CdHgSTe (space group R3m) was studied in PET-OMat-S (machine-learned potential), where its volume equals 31.6 Å³ per atom. Within DFT (r2SCAN), neutral V_Si in ZrRuNiSi₂ (space group I4̄m2, tetragonal) (periodic cell with 25 atoms) is found to have a density of states within about 0.4 eV of the Fermi level of 0.541 states/eV per atom. The (111) face of bcc elemental iron (6.4 Å thick) was studied in RPBE, where its work function equals 3.90 eV. Experiment gives it a work function of 4.81 eV (bcc, single crystal, (111) face, photoemission). Within DFT-PBEsol, the (112̄0) face of GePbCSn (space group R3m, rhombohedral) (8.1 Å thick) is found to have a surface energy of 0.68 J/m². Within PBE+D3(BJ), Bi₂Sb₄Te₉ (space group P1̄, triclinic) is found to have a calculated gap between filled and empty levels of 0.031 eV. Na4Li2ZnGa2 (space group Cm) was studied in r2SCAN+D3(BJ) (remark: doubtful: it includes the strain energy of another functional's geometry), where its formation energy equals -0.05 eV per atom. ordered HgAl₁.₅In₀.₅Se₄ (space group C2, monoclinic) was studied in PET-OMAD-S (machine-learned potential), where its shear modulus (Hill average) equals 19.31 GPa, its Young's modulus (Hill average) equals 48.48 GPa, its highest zone-centre vibration of the computed cell equals 380.0 cm⁻¹ and its energy of mixing from HgIn2Se4 and HgAl2Se4 in the I-4 structure equals 1.718 meV/atom. Neutral V_Si (site 1 of 4) in ordered Ge₀.₅Si₂Sn₀.₅C₂ (space group P3m1, trigonal) (supercell size: 30 atoms, reference: pure elements) was studied in PET-OMat-S (machine-learned potential), where its formation energy equals -1.02 eV. Within MACE-MPA-0 (machine-learned potential), Ga4AlN3P2 (space group R3m) is found to have a formation energy of -0.44 eV per atom. Within PET-MAD-S 1.6 (machine-learned potential), neutral V_C (next to 6 Mo) in NbW₂Mo₂C₅ (space group P3m1, trigonal) (supercell size: 40 atoms, reference: pure elements) is found to have a formation energy of 1.81 eV. Within PBE+D2, Ga₂S₃ (digallium trisulfide) (space group R3̄c, rhombohedral) (remark: doubtful: it includes the strain energy of another functional's geometry) is found to have a formation energy of -0.58 eV per atom. In experiments on Ga2S3 (Cc), the formation enthalpy is -516 kJ/mol (298 K, thermochemical tables). Within DFT-PBEsol, the (110) face of LuNbO₄ (lutetium orthoniobate) (space group I4₁/amd, tetragonal) (5.0 Å thick) is found to have a surface energy of 0.84 J/m². P_C (next to 1 In and 3 V) in InVC₂ (space group R3m, rhombohedral) (doped with 25% phosphorus) was studied in revPBE (remark: doubtful: the moment doesn't fit the electron count, so bands are partly filled on this k-mesh), where its net spin moment of the cell equals 0.812 μB and its largest spin moment on one atom equals 0.818 μB. Within DFT (LDA), neutral V_Sr in SrSe (strontium monoselenide) (space group Fm3̄m, cubic) (periodic cell with 32 atoms) (remark: doubtful: the moment doesn't fit the electron count, so bands are partly filled on this k-mesh) is found to have a calculated widest gap near the Fermi level of 2.025 eV and a calculated gap between filled and empty levels of 0.000 eV. As measured, undoped SrSe (NaCl type, Fm-3m) has a band gap of 3.81 eV (single crystal, 2 K, indirect, X conduction band to Gamma valence band). Within HSE06@PBE, ordered Hf₀.₅Zr₀.₅SnS₄ (space group Pm, monoclinic) is found to have a calculated smallest direct gap of 2.134 eV. The (010) face of GaAl₂PAs₂ (space group Imm2, orthorhombic) (6.0 Å thick) was studied in PBE+D3(BJ), where its calculated smallest direct gap equals 0.747 eV. Within DFT (LDA), MgZnI4 (space group P2/m) is found to have a calculated band gap of 1.82 eV. Sn_Sb (site 1 of 2) in ordered AlP₀.₂As₀.₄Sb₀.₄ (space group Cm, monoclinic) (1 in every 6 substituted) was studied in DFT-PBE (remark: doubtful), where its net spin moment of the cell equals 0.332 μB and its largest spin moment on one atom equals 0.029 μB. Within PET-OMat-S (machine-learned potential), neutral V_Rh (site 2 of 2) in Rh₆PbGe (space group P6̄m2, hexagonal) (supercell size: 24 atoms, reference: pure elements) is found to have a formation energy of 0.70 eV. Within rSCAN, the (110) face of zinc-blende cadmium monosulfide (space group F4̄3m, cubic) (8.4 Å thick) is found to have an ionization potential of 6.35 eV. Experimentally, CdS (phase not stated) has an ionisation energy of 6.7 eV (single crystal, (110) face, 1x1 surface). Within DFT (r2SCAN), Sn_Bi in a sheet of BiSbS₃ (1 in every 4 substituted) is found to have a substitution energy of 0.37 eV. Within RPBE, CuGaSeTe (space group Cc) (remark: doubtful: it includes the strain energy of another functional's geometry) is found to have a formation energy of -0.32 eV per atom. Within DFT (r2SCAN), a neutral Ge interstitial in SiGe7 (space group Cm) (32-atom cell) is found to have a density of states within about 0.4 eV of the Fermi level of 0.187 states/eV per atom. A (311) film of Pd (about 10 Å thick, with Cu for the outermost Pd) was studied in DFT-PBEsol, where its mean distance to the nearest neighbour equals 2.608 Å, its height between the outermost atoms equals 8.806 Å and its distance from a replaced site to the nearest atom of the rest of the film equals 2.530 Å.